Computed values

| Crystal | Space group | System | Theory | Bulk modulus B0 [GPa] | experiment |
|---|---|---|---|---|---|
| Ta2Nb2FePt | Cmmm, orthorhombic | 2:2 superlattice | SevenNet-0 (machine-learned potential) | 229 | - |
| ordered InSb0.5As0.5 | P4/mmm, tetragonal | 1:1 superlattice | r²SCAN | 62 | - |
| Ir2SnPb | P-6m2 | - | PET-OMat-S (machine-learned potential) | 132 | - |
| Ni2BC | C2/m, monoclinic | 2:2 superlattice | r²SCAN | 232 | - |
| Sr2CuBi | Fm-3m, cubic | - | PET-MAD-S 1.6+D3(BJ) (machine-learned potential) | 32 | - |
| PbCdSTe | R3m, rhombohedral | - | PET-OMAD-S (machine-learned potential) | 20 | - |
| Ni4CuAu | P-3m1 | 1 + 1 superlattice | SevenNet-l3i5 (machine-learned potential) | 135 | - |
| TaNi4Zn | F-43m, cubic | - | MACE-MPA-0 (machine-learned potential) | 206 | - |
| TaCo4Cu | F-43m, cubic | - | MACE-MPA-0 (machine-learned potential) | 223 | - |
| LaCoInGaBi | Pmmm, orthorhombic | 1:1 superlattice | r²SCAN | 70 | - |
| SrAg2Al | Cmcm, orthorhombic | - | PET-OMat-S (machine-learned potential) | 37 | - |
| Pt2Ag5Au5 | Pmmm, orthorhombic | 1:1 superlattice | EAM (force field) | 152 | - |
| CdPbZr6 | P4/mmm, tetragonal | 1:1 superlattice | PET-MAD-S 1.6 (machine-learned potential) | 86 | - |
| Fe3Ni3C2 | P312, trigonal | 2:2 superlattice | SevenNet-l3i5 (machine-learned potential) | 209 | - |
| ordered Ti3Te0.5S0.5 | Amm2, orthorhombic | 1:1 superlattice | PET-OMAD-S (machine-learned potential) | 127 | - |
| delta-AuSn | P63/mmc | - | r²SCAN | 85 | - |
| MoPt2-type VNi2 | - | - | HSE | 236 | - |
| Hf4IrNi2Zn | R-3m, rhombohedral | - | MACE-MPA-0 (machine-learned potential) | 145 | - |
| HfCr2 | Fd-3m | - | HSE | 213 | - |
| Co2Cu2NiAg | Cm, monoclinic | 2:2 superlattice | PET-OMat-S (machine-learned potential) | 150 | - |
| TiMgGa | P63/mmc, hexagonal | - | GGA-PBEsol | 91 | - |
| rock-salt InAs | Fm-3m | - | r²SCAN | 72 | bulk modulus 40.6 GPa (6-coordinate, high-pressure phase) |
| AuAlSn | P42/mmc | 1 + 1 superlattice | GGA-PBEsol | 86 | - |
| cadmoselite (cadmium selenide) | - | - | PET-OMAD-S (machine-learned potential) | 51 | bulk modulus 53.4 GPa |
| La2FeIrPd2Sb4 | P21/m, monoclinic | 2:2 superlattice | MACE-MPA-0 (machine-learned potential) | 98 | - |
| NiAs-type aluminum arsenide | - | - | GGA-PBEsol | 90 | bulk modulus 73 GPa (NiAs type, high-pressure phase, extrapolated to zero pressure, EDXD) |
| HfZrSiGeSe8 | I-4, tetragonal | 1:1 superlattice | PET-OMAD-S (machine-learned potential) | 83 | - |
| Lu2TaNbO8 | P-1, triclinic | 2:2 superlattice | GGA-PBEsol | 168 | - |
| ordered InAs0.5P0.5 | P4/mmm, tetragonal | 3:3 superlattice | MACE-MPA-0 (machine-learned potential) | 71 | - |
| Ge2InGaBi2Se2 | P3m1 | 1 + 1 superlattice | MACE-MPA-0+D3(BJ) (machine-learned potential) | 32 | - |
| Pt3Rh3Mg4In2 | Pmma, orthorhombic | 2:2 superlattice | PET-OMat-S (machine-learned potential) | 125 | - |
| ordered Mg0.5Zn0.5O | P4/mmm, tetragonal | 1:1 superlattice | PBEsol+D3(BJ) | 184 | - |